DFT results

Crystal  Space group  Case  Method  Remark  Result  experimental value
Hf3ZrO8  Amm2  uniaxial [001] strain of +2%  DFT (PBEsol)  -  strain energy E_s 3.734 meV per atom; uniaxial stress (tension positive) 5.748 GPa  -
WO3  P4/nmm  -  PET-MAD-S 1.6 (machine-learned potential)  -  volume 14 Å³ per atom  volume = 13.83 Å³/atom (diffraction)
HfSn3O8  I-42m  -  HSE06@PBE  -  calculated bandgap energy 3.4 eV  -
LaSi2  P4132  -  WC  -  density of states within about 0.4 eV of the Fermi energy 0.685 states/eV per atom  -
BaSr2Ti3O9  P-3m1  -  LDA+U  -  calculated minimum direct band gap 2.446 eV  -
Cu2ZnSnSe4  I-42m  -  r2SCAN meta-GGA  -  unit-cell parameter a 5.690 Å; lattice parameter c 11.42 Å; density 5.632 g/cc; mean NN distance 2.439 Å; d_min(Zn–first shell) 2.473 Å; first-shell Zn bond distance (max.) 2.473 Å  a = 5.681, c = 11.34 Å (stannite, 300 K), density = 5.67 g/cm³ (stannite, 298 K)
Sn4Ge4Te9S3  P1  uniaxial [100] strain of -4.5%  DFT-LDA  doubtful: the gap is so narrow that the bands may be crossed or inverted  calculated minimum direct band gap 0.145 eV  -
4H-GeC  P63mc  -  GFN1-xTB (tight binding)  -  lowest q = 0 optical phonon frequency ν_opt (minus sign if imaginary) 100.2 cm-1  -
Ta3NbWMo3  Cmm2  (001) biaxial strain, ε = +1%  DFT (PBE)  -  volume 17 Å³ per atom  -
NbMo3  P2/m  -  SCAN  -  calculated bandgap energy 0.0 eV  -
ZrTi3N4  C2/m  +1.5% uniaxial strain along [001], other dimensions held  DFT (PBE)  -  mean NN distance 2.124 Å; d_min(N–first shell) 2.088 Å; first-shell N bond distance (max.) 2.281 Å  -
SnSSe  -  isolated sheet  HSE06 hybrid DFT  -  calculated bandgap energy 1.7 eV  -
SmLaSb2Te2  P4mm  -  DFT (PBEsol)  -  density of states within about 0.2 eV of the Fermi energy 1.481 states/eV per atom; spin polarization near the Fermi level 84.74 %; maximum spin magnetic moment on a single atom 5.319 Bohr magnetons  -
BiTaO4  I41/amd  -  DFT (PBEsol)  -  density 8.040 g/cc; mean NN distance 1.938 Å; unit-cell parameter a 7.449 Å; lattice parameter c 6.758 Å; shortest interatomic distance involving Bi 2.362 Å  BiTaO4 (phase not stated): density = 9.149 g/cm³ (from XRD lattice parameters)
RhCuAl4  I422  uniaxial [001] strain of +2.4%  DFT (PBEsol)  -  uniaxial stress (tension positive) 3.377 GPa  -
Ge  -  -  PBE0  -  calculated minimum direct band gap 0.751 eV  -